Q: What does HSEsol give for stishovite (SiO2) in P42/mnm?
A: The calculated smallest direct gap is 7.078 eV.
As measured, it has an optical gap of 8.75 eV (single crystal, 290 K, optical absorption threshold).

Task: estimate the PET-OMat-S (machine-learned potential) result for α-cristobalite GeO2 in P41212 (+2.4% biaxial strain in the (001) plane, other dimensions held) (remark: without LO-TO splitting).
Answer: highest zone-center phonon 895 cm-1
In experiments on unstrained GeO2 (rutile-type, P42/mnm), the highest zone-centre phonon is 873 cm⁻¹ (300 K, micro-Raman spectroscopy).

Q: What does LDA give for RuIrGeSi in Pmn2$_1$, orthorhombic?
A: The density of states within about 0.2 eV of the Fermi level is 0.321 states/eV per atom.

Q: What does WC give for rutile CoF$_2$ (+6.75% shear strain between [100] and [001])?
A: The largest spin moment on one atom is 2.685 μB.
Experimentally, unstrained CoF2 (rutile, P42/mnm) has an ordered moment of 2.57 μB (powder, for Co, neutron diffraction).

Q: What does PBEsol give for HfMo2TiO8 in P2/m (+1% uniaxial strain along [001])?
A: The magnetic moment is 0.33 μB/atom.

Q: What does r²SCAN+rVV10 give for PbSi4C3Ge2 in R3m?
A: The density is 5.493 g/cm³, the mean distance to the nearest neighbour is 2.092 Å, the lattice constant a is 3.157 Å, the lattice constant c is 52.62 Å and the mean distance from the Pb site to its first shell of neighbours is 2.399 Å.

Task: estimate the LDA result for TiO$_2$ (titanium oxide) in P3$_1$21, trigonal (-1% uniaxial strain along [0001]) (remark: doubtful).
Answer: hole mass (harmonic mean over directions) 1.597 m_e
In the lab, unstrained TiO2 (anatase, I41/amd) shows a hole mass of 0.8 m_e (298 K).

Task: estimate the r²SCAN result for Mg$_8$S$_4$Se$_3$Te in P3m1, trigonal.
Answer: density 2.836 g/cm³, mean distance to the nearest neighbour 2.501 Å, lattice constant a 4.142 Å, lattice constant c 27.08 Å and mean distance from the Mg site to its 4 nearest neighbours 2.541 Å

Q: What does Stillinger-Weber (force field) give for wurtzite ZnS in P63mc (+1.5% uniaxial strain along [0001])?
A: The volume is 19.8 Å³/atom.
In experiments on unstrained ZnS (P63mc), the volume is 19.81 Å³/atom (diffraction).

Q: What does MACE-MPA-0 (machine-learned potential) give for CoFe$_3$ intermetallic in C2/m, monoclinic?
A: The formation energy is 0.09 eV/atom.

Task: estimate the PBE+D4 result for KMgLuH$_6$ (potassium magnesium lutetium hydride) in P3m1, trigonal.
Answer: calculated band gap 1.32 eV

Task: estimate the MACE-MPA-0 (machine-learned potential) result for CeNi$_4$Pb intermetallic in Cmmm, orthorhombic (remark: without LO-TO splitting).
Answer: highest zone-center phonon 257 cm-1

Task: estimate the PBE result for MgPb intermetallic in P4/mmm, tetragonal (+2.4% biaxial strain in the (001) plane) (remark: without LO-TO splitting).
Answer: highest zone-center phonon 141 cm-1

Task: estimate the rVV10 result for WMoN$_2$ (tungsten molybdenum nitride) in P3m1, trigonal.
Answer: density of states within about 0.4 eV of the Fermi level 0.397 states/eV per atom

Task: estimate the PBE+U result for Mn$_3$Li$_2$TeO$_8$ in P6$_3$mc, hexagonal.
Answer: largest spin moment on one atom 4.170 μB

Q: What does PET-MAD-S 1.6 (machine-learned potential) give for HfV$_4$C$_3$ (hafnium vanadium carbide) in P6$_3$/mmc, hexagonal (+2% uniaxial strain along [0001])?
A: The volume is 11.4 Å³/atom.